Calculated properties

Compound & Symmetry & Case & Theory & Remark & Result & expt. \\
\hline
Cu$_7$IrAl$_8$O$_{16}$ & C2/m & short dopant–dopant distance & r²SCAN & doubtful & total spin moment per cell 2 μB; maximum spin magnetic moment on a single atom 0.644 μB & - \\
YCu4P2 & P42/mnm & (001) surface, 7.5 Å film & r²SCAN+SOC & doubtful: it includes the strain energy of another functional's geometry & E$_{surf}$ 1.28 J m⁻² & - \\
IrPt$_2$B$_2$ & C2/m & - & r²SCAN & - & lattice constant a 12.51 angstrom; cell parameter along the b axis 3.569 angstrom; c 5.611 angstrom; density 16.42 g/cm3; average nearest-neighbour interatomic distance 2.085 angstrom; β (conventional cell) 102.7 ° & - \\
HfAlC$_2$ & P4/mmm & neutral Al$_\text{Hf}$, pure-element reservoirs, 32-atom supercell & PET-OMAD-S (machine-learned potential) & - & ΔE$_f$ 2.98 eV & - \\
MoRh$_2$Al & P4/mmm & - & PBEsol & - & Debye temperature (elastic) 523.9 K & - \\
CuSnO$_2$ & P4mm & - & PBEsol+DMFT & - & maximum long-time d-shell magnetic moment in the paramagnetic phase 0.806 μB; maximum short-time (τ = 0) d-shell moment 0.923 μB & - \\
HfNbMn$_2$ & Fm$\bar{3}$m & (110)-oriented surface, 4.3-Å-thick slab & PBEsol+SOC & - & E$_{surf}$ 2.37 J m⁻² & - \\
CMoN₄Nb₄ & #156 & Nb_Mo⁰, 40-atom cell, from the pure elements & PET-OMat-S (machine-learned potential) & - & ΔE$_f$ -0.75 eV & - \\
Rh$_7$Ni & Fm$\bar{3}$m & - & HSE06 & - & density of states within about 0.4 eV of the Fermi energy 0.745 states/eV per atom; spin polarization P close to the Fermi level -10.34 %; maximum spin magnetic moment on a single atom 1.361 μB & - \\
ScPdSi & Pnma & - & r²SCAN & - & density of states within about 0.4 eV of the Fermi energy 0.528 states/eV per atom & - \\
LaScO$_3$ & P$\bar{6}$m2 & neutral V$_\text{La}$, periodic cell with 45 atoms & BEEF-vdW & - & calculated widest gap in the density of states around E$_F$ 2.123 eV; calculated energy gap between occupied and unoccupied states 0.000 eV & undoped LaScO3 (Pnma): band gap = 6.0 eV (onset of optical conductivity) \\
CsCr$_5$S$_8$ & C2/m & - & PBEsol0 & not the ground state & calculated widest gap in the density of states around E$_F$ 2.197 eV; calculated energy gap between occupied and unoccupied states 2.197 eV; maximum spin magnetic moment on a single atom 3.096 μB & - \\
L12 Pt$_3$Sn & Pm$\bar{3}$m & Cd$_\text{Pt}$, sublattice concentration 1/24 & r²SCAN & - & lattice constant a 4.037 angstrom; mean dopant–neighbour distance over the 12 closest atoms 2.874 angstrom; relative change in volume per atom 0.903 % & - \\
RhCo$_5$Pt$_2$ & I4/mmm & neutral V$_\text{Rh}$, pure-element reservoirs, 32-atom supercell & r²SCAN+rVV10 & doubtful: it includes the strain energy of another functional's geometry & ΔE$_f$ 1.86 eV & - \\
Cu$_3$AsSe$_4$ & I$\bar{4}$2m & Nb$_\text{Cu}$ (site 2 of 2), sublattice concentration 1/15 & r²SCAN & - & lattice constant a 5.593 angstrom; c 11.29 angstrom; mean dopant–neighbour distance over the 4 closest atoms 2.418 angstrom; relative change in volume per atom 3.060 % & - \\
YRh$_4$NiGa$_2$ & P4/mmm & neutral Y$_\text{Ga}$ (8-fold site), pure-element reservoirs, 32-atom supercell & PET-OMat-S (machine-learned potential) & - & ΔE$_f$ 0.66 eV & - \\